r2SCAN meta-GGA gives SnAu(1 1 0) surface (Pm-3m, #221) (7.4 Å thick film) a ⟨dNN⟩ of 2.992 Å, an extent of the slab's atomic coordinates along the surface normal of 5.066 Å and a min. internuclear distance of 2.933 Å.
GGA-PBEsol gives the (100) surface of UCuPO (P4/nmm) (3.7 Å film) a γ_surf of 1.42 J/m².
HSE06 hybrid DFT predicts that ZrFe2Sn (Fm-3m, #225) (remark: doubtful: two programs disagree under PBEsol) has a reflectance R at λ = 589 nm of 44.12 % and an extinction coefficient at 589 nm of 0.209.
r2SCAN+rVV10 gives the (10-10) surface of Ni3Au2CuSn6 (P-31m) (6.1 Å film) an electron work function of 4.46 eV.
MACE-MPA-0 (machine-learned potential) predicts that AgCd2AlO4(1 0 0) surface (I-42m, #121) (12.6 Å thick film) has a γ_surf of 1.02 J/m².
r2SCAN+rVV10 predicts that Bi replacing Te in Cu4TiTe4 (I-42m, #121) (on 1 of 16 sublattice sites) has a theoretical widest DOS gap near the Fermi level EF of 0.666 eV and a theoretical E_LUMO − E_HOMO of 0.000 eV.
DFT-LDA gives a neutral B interstitial in CaPt3B (Pm, #6) (30-site supercell, all Δμ = 0 relative to the elemental phases) (remark: doubtful: it includes the strain energy of another functional's geometry) a ΔEf of 0.09 eV.
HSE06+D3(BJ) predicts that SbSeCl (P21/m) has a theoretical widest DOS gap near the Fermi level EF of 1.397 eV and a theoretical E_LUMO − E_HOMO of 1.397 eV.
GGA-PBEsol predicts that a (10-10)-oriented film of KCoCl3 (ca. 12 Å thick, in the ordered crystal's own setting) has a DOS within ~0.2 eV of EF of 0.848 states/eV per atom, a spin polarisation in the vicinity of the Fermi level of -94.44 % and a maximum local spin moment of 2.451 μB.
r2SCAN meta-GGA predicts that a neutral C interstitial in MnAgZn (P4/nmm, #129) (periodic cell with 24 atoms) has a maximum change in position of a host atom of 0.497 Å.
GGA-PBEsol predicts that Y3Cu (P4/mmm, #123) has a DOS within ~0.2 eV of EF of 1.343 states/eV per atom and an average vF of 2.552 10⁵ m/s.
HSE12s predicts that the (001) surface of PtPd2Cu (Cmcm) (7.6 Å film) (remark: doubtful) has a DOS within ~0.2 eV of EF of 0.804 states/eV per atom.
GGA-PBEsol gives neutral antisite Al on the Cu sublattice (site 2 of 8) in RuCu8Al3 (P3m1, #156) (periodic cell with 36 atoms) a DOS within ~0.4 eV of EF of 0.389 states/eV per atom.
HSE06 hybrid DFT gives Ti2Pt9Pd (P4/mmm) a DOS within ~0.4 eV of EF of 0.574 states/eV per atom.
HSE06 hybrid DFT predicts that La2AgCu(1 0 0) surface (Pmn21, #31) (4.7 Å thick film) (remark: doubtful: it includes the strain energy of another functional's geometry) has a γ_surf of 0.88 J/m².
r2SCAN meta-GGA gives Pd5Se2(0 0 1) surface (C2/c, #15) (13.6 Å thick film) a γ_surf of 0.87 J/m².
r2SCAN+D4 predicts that CsHgBrI2 (P21/m, #11) has a theoretical energy gap of 2.45 eV.
GGA-PBEsol gives neutral antisite Al on the Ag sublattice in IrAgCu2Al4 (P3m1, #156) (periodic cell with 32 atoms) a DOS within ~0.4 eV of EF of 0.244 states/eV per atom.
DFT-LDA gives neutral antisite Ga on the Al sublattice (site 5 of 6) in GaAl6P6As (R3m, #160) (42-site supercell, all Δμ = 0 relative to the elemental phases) (remark: doubtful: it includes the strain energy of another functional's geometry) a ΔEf of 0.44 eV.
mBEEF gives Ti4C3Bi(11-20) surface (R-3m, #166) (4.7 Å thick film) a theoretical energy gap of 0.00 eV.
r2SCAN meta-GGA predicts that V3B2 (P4/mbm, #127) has a cell volume per atom of 9.8 Å³ per atom. Experiment gives it a volume of 10.02 Å³/atom (diffraction).
MS0 gives Hf4CN3(1 1 0) surface (P4/mmm, #123) (11.3 Å thick film) an electron work function of 2.27 eV.
PET-OMAD-S (machine-learned potential) predicts that Mo10CuRhAl4 (I-42m, #121) has a cell volume per atom of 14.7 Å³ per atom.
r2SCAN meta-GGA gives Ga2SiSe (I-42d, #122) a conduction-band effective mass of 0.19 m0.